crystal & symmetry & system & experimental value & method & remark & calculated smallest valence-to-conduction band gap at the same k-point [eV] \\
\hline
Rb3NbO4 & I4/mmm & - & - & DFT (PBEsol) & doubtful: the gap is so narrow that the bands may be crossed or inverted & 0.105 \\
KBe2BO3F2 & R32, no. 155 & (10-10)-plane biaxial strain: -1.5% & unstrained KBe2BO3F2 (R32): optical gap 8.43 eV (UV absorption edge) & MN12-SX & - & 7.795 \\
CdSn2I6 & C2/m, no. 12 & -1% axial strain in the [100] direction & - & HSE06 hybrid DFT & - & 2.544 \\
InAl2NAs2 & P3m1, no. 156 & -1.5% equibiaxial strain in (0001), other strain components zero & - & r²SCANh & doubtful: the k-mesh, or the interpolation on it, may be too coarse & 0.213 \\
wurtzite AlSb & - & - & AlSb (F-43m): smallest direct gap 2.22 eV (single crystal, 300 K, p-type, electroreflectance) & HSE06 hybrid DFT & - & 1.622 \\
10H-ZnS & - & (0001)-plane biaxial strain: -0.8% & unstrained ZnS (zincblende, F-43m): band gap 3.66 eV (300 K, direct) & HSE06 hybrid DFT & - & 3.430 \\
PbTi2O5 & Pmmn & at 6 GPa & - & TPSSh & - & 2.872 \\
InAl2PAs2 & I-4m2, no. 119 & at p = 3 GPa & - & HSE06 hybrid DFT & - & 2.109 \\
RbAu & P-6m2, no. 187 & - & - & MS1 & - & 2.453 \\
ScInN2 & P4/nmm & -1.5% biaxial strain in the (001) plane & - & HSE06 hybrid DFT & - & 1.685 \\
In2BaCl2Br2 & C2/m, no. 12 & - & - & HSE06 hybrid DFT & - & 3.367 \\
PGaO2S & P4mm, no. 99 & - & - & rVV10 & - & 1.181 \\